Simulation summary

| Formula | Symmetry | Case | experimental value | Method | Remark | Result |
|---|---|---|---|---|---|---|
| MoReS$_2$Se$_2$ | - | 2D form, +0.75% biaxial strain in its plane | - | PBE+SOC | doubtful | vacuum work function 4.05 eV |
| Ag | R-3m | -1.5% uniaxial strain along [1-100] | - | DFT-PBEsol | doubtful | elastic strain energy 1.523 meV/atom |
| Ti2WNiSi4 | Pm | -1.2% biaxial strain in the (001) plane | - | DFT-PBEsol | - | mean atomic volume 13.5 Å^3/atom |
| MgBe2P2 | P-3m1 | - | - | DFT (LDA) | - | Hill-averaged shear modulus G$_H$ 62.55 GPa; isotropic Young's modulus in the Voigt–Reuss–Hill (VRH) scheme 154.5 GPa; c$_{11}$ 210.1 GPa; c$_{12}$ 49.47 GPa; c$_{13}$ 41.23 GPa |
| Pb$_4$SSe$_3$ | P4/mmm | -1.5% uniaxial strain along [001] | - | DFT-PBE | - | lowest ω$_{opt}$(Γ) (< 0 if imaginary) -39.28 cm⁻¹ |
| cotunnite (PbCl2) | Pnma | - | - | DFT-PBEsol | - | m$_h$* (harmonic average over directions) 1.641 mₑ |
| GeSi$_5$ | P3m1 | +1.5% biaxial strain in the (0001) plane | - | HSE06@PBE | - | calculated direct band gap 1.744 eV |
| CuAl2-type NiTa$_2$ | I4/mcm | - | volume = 15.69 Å³/atom (diffraction) | EAM (force field) | - | mean atomic volume 15.4 Å^3/atom |
| O$_5$V$_2$ | - | 2D form, +2.4% uniaxial strain along a shortest lattice vector, other dimensions held | - | DFT-PBE | doubtful | effective mass of electrons 2.25 mₑ |
| AlB$_5$P$_6$ | P-6m2 | - | - | PBE+D3(BJ) | - | mean atomic volume 17.2 Å^3/atom |
| PdPtS$_2$Se$_2$ | - | 2D form, +0.8% biaxial strain in its plane | - | PET-MAD-S 1.6 (machine-learned potential) | - | elastic strain energy 1.505 meV/atom; mean in-plane stress (σ$_{xx}$ + σ$_{yy}$)/2 (negative in compression) 1.126 N/m |
| wurtzite AlN | P63mc | -1.6% biaxial strain in the (10-10) plane | unstrained AlN (P63mc): volume = 10.43 Å³/atom (diffraction) | MEAM (force field) | - | mean atomic volume 10.3 Å^3/atom |
| C15 TaV$_2$ | - | - | - | revTPSS | doubtful: it includes the strain energy of another functional's geometry | formation energy from the elements -0.10 eV per atom |
| Ca2TiSiO6 | P4/mmm | +0.5% uniaxial strain along [110] | - | DFT-PBEsol | doubtful | m$_h$* (harmonic average over directions) 1.061 mₑ |
| SSe$_7$Sn$_4$ | C2 | - | - | DFT-PBE | - | mean atomic volume 34.2 Å^3/atom |
| Ba$_2$CaO$_9$Sn$_3$ | P4/mmm | - | - | rigid-ion Morse (force field) | - | mean atomic volume 13.7 Å^3/atom |